DFT results

We ran r2SCAN on orthorhombic palladium platinum nickel boride PdPtNi$_{6}$B$_{4}$ (Amm2) and found that its ΔH$_{f}$ is -0.19 eV atom⁻¹.

When ZrNiSi (I4/mmm) is calculated with HSE06 (remark: doubtful: it includes the strain energy of another functional's geometry), the ΔH$_{f}$ is -0.89 eV atom⁻¹.

We ran r2SCAN on monoclinic ordered Fr$_{4}$HgAs$_{0.5}$P$_{1.5}$ (Pm) and found that its ΔH$_{f}$ is -0.45 eV atom⁻¹.

We ran r2SCAN on cubic manganese cobalt silicide Mn$_{3}$CoSi (P2$_{1}$3) (remark: doubtful) and found that its ΔH$_{f}$ is -0.26 eV atom⁻¹.

When rhombohedral niobium tungsten sulfide Nb$_{3}$WS$_{8}$ (R$\bar{3}$m) is calculated with PET-OMat-S (machine-learned potential) (remark: doubtful: it includes the strain energy of another functional's geometry), the ΔH$_{f}$ is -0.86 eV atom⁻¹.

When tetragonal calcium palladium manganese germanide CaPdMnGe$_{2}$ (I$\bar{4}$m2) is calculated with SevenNet-0 (machine-learned potential), the ΔH$_{f}$ is -0.52 eV atom⁻¹.

We ran r2SCAN+D3(BJ) on an atomically thin sheet of triclinic CuC$_{4}$NH$_{3}$I (P$\bar{1}$) (1-layer-thick film) and found that its ΔH$_{f}$ is -0.08 eV atom⁻¹.

We ran MACE-MPA-0 (machine-learned potential) on orthorhombic AsBaCaPSn (Cmc2$_{1}$) and found that its ΔH$_{f}$ is -0.84 eV atom⁻¹.

We ran r2SCAN on ZrS2 (P21/m) and found that its ΔH$_{f}$ is -1.80 eV atom⁻¹. In experiments on ZrS2 (hexagonal, P-3m1), the formation enthalpy is -577.4 kJ/mol, or -1.995 eV/atom (298 K).

When Zr8Au (I4/mmm) is calculated with PBEsol, the ΔH$_{f}$ is -0.11 eV atom⁻¹.

We ran r2SCAN on orthorhombic Ge$_{3}$PbSi$_{2}$ (C222$_{1}$) and found that its ΔH$_{f}$ is 0.14 eV atom⁻¹.

When monoclinic silver thallium chromium chloride AgTl$_{2}$CrCl$_{6}$ (C2/m) is calculated with PBEsol, the ΔH$_{f}$ is -0.96 eV atom⁻¹.

When Sr2Ag2ZrSe2S3 (C2/m) is calculated with PBEsol, the ΔH$_{f}$ is -1.31 eV atom⁻¹.

When triclinic I$_{2}$PdSe$_{6}$ (P$\bar{1}$) is calculated with PET-OMat-S+D3(BJ) (machine-learned potential) (remark: doubtful: it relaxed to a cell whose proportions differ from the given one's by over 8%), the ΔH$_{f}$ is -0.18 eV atom⁻¹.

When tetragonal intermetallic Sr$_{8}$Pd$_{5}$Au (I$\bar{4}$) is calculated with WC (remark: doubtful: it includes the strain energy of another functional's geometry), the ΔH$_{f}$ is -0.50 eV atom⁻¹.

We ran PET-OMat-S (machine-learned potential) on In2AlGa5Sb2As6 (Fmm2) and found that its ΔH$_{f}$ is -0.25 eV atom⁻¹.

We ran HSE06 on Mg4LaCePtCu (Amm2) (remark: doubtful: it includes the strain energy of another functional's geometry) and found that its ΔH$_{f}$ is -0.55 eV atom⁻¹.

We ran PBEsol on rhombohedral intermetallic Mn$_{3}$Sn$_{2}$ (R$\bar{3}$m) (remark: not the ground state) and found that its ΔH$_{f}$ is 0.05 eV atom⁻¹.

When tetragonal palladium copper phosphide Pd$_{7}$CuP$_{2}$ (I4/mmm) is calculated with BEEF-vdW (remark: doubtful: it includes the strain energy of another functional's geometry), the ΔH$_{f}$ is -0.31 eV atom⁻¹.

When tetragonal intermetallic Nb$_{8}$Sn (I4/mmm) is calculated with MACE-MPA-0 (machine-learned potential), the ΔH$_{f}$ is -0.05 eV atom⁻¹.

We ran MACE-MPA-0 (machine-learned potential) on monoclinic ordered Ta$_{1.5}$Nb$_{0.5}$NiSi$_{2}$ (Cm) and found that its ΔH$_{f}$ is -0.66 eV atom⁻¹.

We ran PBEsol on tetragonal intermetallic Mg$_{5}$IrPd$_{4}$ (P4/mmm) and found that its ΔH$_{f}$ is -0.61 eV atom⁻¹.

When Au9Sn (C2/m) is calculated with PET-OMat-S (machine-learned potential), the ΔH$_{f}$ is -0.03 eV atom⁻¹.

We ran LDA on rhombohedral SSb$_{2}$Te$_{2}$ (R$\bar{3}$m) and found that its ΔH$_{f}$ is -0.21 eV atom⁻¹.

We ran PBEsol on hexagonal dipalladium silicide and found that its ΔH$_{f}$ is -0.76 eV atom⁻¹. As measured, it has a formation enthalpy of -240 kJ/mol (298 K).

When tetragonal intermetallic WNi$_{3}$Zn$_{2}$ (P4/mmm) is calculated with AM05 (remark: doubtful: it includes the strain energy of another functional's geometry), the ΔH$_{f}$ is -0.18 eV atom⁻¹.

We ran HSE06 on hexagonal intermetallic SrPtGa (P$\bar{6}$m2) (remark: doubtful: it includes the strain energy of another functional's geometry) and found that its ΔH$_{f}$ is -0.86 eV atom⁻¹.

We ran MS0 on orthorhombic hafnium rhodium silicide HfRhSi (Pnma) (remark: doubtful: it includes the strain energy of another functional's geometry) and found that its ΔH$_{f}$ is -1.02 eV atom⁻¹.

When tetragonal manganese germanide Mn$_{2}$Ge (I4/mmm) is calculated with HSE06 (remark: doubtful: it includes the strain energy of another functional's geometry), the ΔH$_{f}$ is -0.02 eV atom⁻¹.

When monoclinic magnesium tin lead selenide MgSn$_{3}$PbSe$_{5}$ (Cm) is calculated with r2SCAN, the ΔH$_{f}$ is -0.64 eV atom⁻¹.

When MgPt3 (Cmmm) is calculated with r2SCAN+SOC (remark: doubtful: it includes the strain energy of another functional's geometry), the ΔH$_{f}$ is -0.54 eV atom⁻¹. Experimentally, MgPt3 (Pm-3m) has a formation enthalpy of -178 kJ/mol (at 298 K, by solution calorimetry).

When rhombohedral thallium lanthanum indium chloride TlLaIn$_{2}$Cl$_{6}$ (R3) is calculated with PET-MAD-S 1.6 (machine-learned potential), the ΔH$_{f}$ is -1.71 eV atom⁻¹.